DFT results

Experimentally, unstrained ZnS (15-layer polytype, R3m) has a volume of 19.85 Å³/atom (diffraction). Within GGA-PBEsol, 15R-ZnS (R3m) (-0.75% uniaxial strain along [0001]) is found to have an average volume per atom of 19.2 Å3/atom. Within GGA-PBEsol, CmS2 (P21/m, No. 11) (under uniaxial strain of +0.8% in the [001] direction) is found to have a lattice parameter a of 3.852 Å, a lattice parameter b of 3.841 Å, a unit cell dimension c of 7.968 Å, a density ρ of 8.767 g cm⁻³, an average nearest-neighbor distance of 2.784 Å and a shortest Cm nearest-neighbour distance of 2.817 Å.